Computed values

* V4O5F7(111) surface (P1): r²SCAN+rVV10 (remark: a learned potential puts a cut that couldn't be used 0.05 J/m² lower) semilocal electron affinity χ = E_vac − EC 6.71 eV, ionisation energy I at the semilocal level 7.00 eV
* ZnBeTe2 (P-4m2): HSEsol calculated energy gap 2.39 eV
* Dy2ThGa4 (Immm): r2SCAN crystallographic density Dx 8.59 g/cm³, signed distance to the hull of all other phases (positive above) -8 meV/atom, density of states at the Fermi level 0.57 per eV per atom
* Zr4PdCd (P4/mmm): PBEsol cell volume per atom 20.6 Å³ per atom
* Ag2S3 (Fdd2), Sb_S defect: the study of a defect (r²SCAN+rVV10, along one configuration coordinate) defect luminescence FWHM at 300 K 0.22 eV, Huang-Rhys factor of the defect 6.9
* Ca2CdSe3 (C2/c): r²SCAN+rVV10 shear modulus G 33 GPa, tensile modulus 84 GPa
* Sr24Hf3MoO32 (P4/mmm): r2SCAN (remark: the magnetic order is undecided) maximum local magnetic moment 1.09 Bohr magnetons, magnetization 0.02 T, energetic preference for ferromagnetism over the lowest-lying alternative ordering 0.0 meV per magnetic atom
* TmNi3As2 (C2/m): r²SCAN+rVV10 crystallographic density Dx 9.61 g/cm³, signed distance to the hull of all other phases (positive above) 4 meV/atom, density of states at the Fermi level 0.47 per eV per atom
* Lu(SH)S(010) surface (Cmc21): r²SCAN+rVV10 ionization potential (IP) 6.48 eV
* SrAu2O4 (I41/a), (121) surface: HSE06, as a correction to r²SCAN+rVV10 (remark: about 0.4 eV more on a face of like energy) ionization energy I from DFT-HSE06 6.83 eV, electron affinity χ calculated with HSE06 3.55 eV
* La2Ir2Si(11-1) surface (C2/c): r2SCAN specific surface energy 0.98 J m-2
* colquiriite LiCaAlF6: r²SCAN, at 300 K with vibrations vibrationally corrected r²SCAN volume at 300 K 11.76 Å³ per atom [experimental value: volume = 11.63 Å³/atom (diffraction)]
* Hf5MoSi4 (P4/m), (121) surface: the study of adsorption in BEEF-vdW (on RPBE's structures) BEEF-vdW ensemble uncertainty in the H adsorption energy 0.06 eV
* Na4HgSe3 (Cc): HSE06 calculated energy gap 2.13 eV
* Nb2Ir(001) surface (P42/mnm): r²SCAN+rVV10 E_vac − EF 4.11 eV
* Gd4Ga2O9(20-1) surface (P21/c): r2SCAN specific surface energy 1.15 J m-2